First-principles data

MgCaGe₂P₄ (space group I-4) was studied in r2SCAN+SOC, where its direction-averaged hole mass mh (harmonic mean) equals 0.400 mₑ.
ordered Sc₀.₅Al₀.₅N (space group P3m1) (-0.8% (0001) biaxial strain) was studied in PBEsol (remark: without LO-TO splitting), where its ω_max(Γ) equals 753 1/cm.
Within RPA@r2SCAN, LiN₃ (space group R-3m) is found to have a formation enthalpy of 0.01 eV/atom. Measurements on LiN3 (C2/m) find a formation enthalpy of 10.8 kJ/mol (298 K).
TaTiHf₃NbSi₄ (space group Pm) was studied in r2SCAN+D3(BJ), where its formation enthalpy equals -0.86 eV/atom.
ordered Ta₁.₅Nb₀.₅Ru₃ (space group Amm2) was studied in PET-OMat-S (machine-learned potential), where its formation enthalpy equals -0.20 eV/atom.
Pt₇In (space group Fm-3m) was studied in r2SCAN, where its electron-phonon coupling constant λ equals 0.440 and its electron mean free path (EMFP) at 300 K equals 4.933 nm.
Within HSE06, Nb₂Al (space group Fmmm) is found to have a DOS near EF (about ±0.2 eV) of 0.524 states/eV per atom and an average vF of 5.620 10⁵ m/s.
α-PbO2-type GeO₂ (space group Pbcn) was studied in PET-MAD-S 1.6+D3(BJ) (machine-learned potential), where its cell volume per atom equals 9.1 Å³ per atom. As measured, GeO2 (P42/mnm) has a volume of 9.22 Å³/atom (diffraction).
ordered Mg₀.₂₅Hg₀.₇₅Te (space group P-4m2) was studied in HSE06, where its calculated band gap equals 0.63 eV.
Ba₂AlAu (space group P3m1) was studied in MACE-MPA-0 (machine-learned potential) (remark: without LO-TO splitting), where its ω_max(Γ) equals 200 1/cm.
Cs₂K₂Cu₃Ag (space group Pmm2) was studied in r2SCAN+SOC, where its DOS near EF (about ±0.4 eV) equals 0.359 states/eV per atom and its mixing enthalpy with respect to Pmm2 Cs₄Cu₃Ag and Pmm2 K₄Cu₃Ag equals 14.66 meV per atom.
ZrFe₄Au (space group F-43m) (-1.5% (001) biaxial strain) was studied in r2SCAN, where its magnetic moment equals 1.53 μ_B/atom.
Within r2SCAN+D3(BJ)-ATM, kesterite-type Cu₂ZnGeTe₄ (uniaxially strained by -2% along [100]) is found to have a cell volume per atom of 26.6 Å³ per atom.
Within HSEsol, ordered In₀.₅Ga₀.₅Sb (space group Pmc2₁) is found to have a calculated smallest direct gap of 0.309 eV. Measurements on In0.5Ga0.5Sb (alloy, F-43m) find a band gap of 0.43 eV.
Hg4S3Se (space group I4/mmm) was studied in LAK, where its cell volume per atom equals 23.5 Å³ per atom.
Within PBEsol, corundum-type V₂O₃ (space group R-3c) (remark: doubtful) is found to have a cell volume per atom of 9.4 Å³ per atom. When it is measured, the volume is 9.91 Å³/atom (diffraction).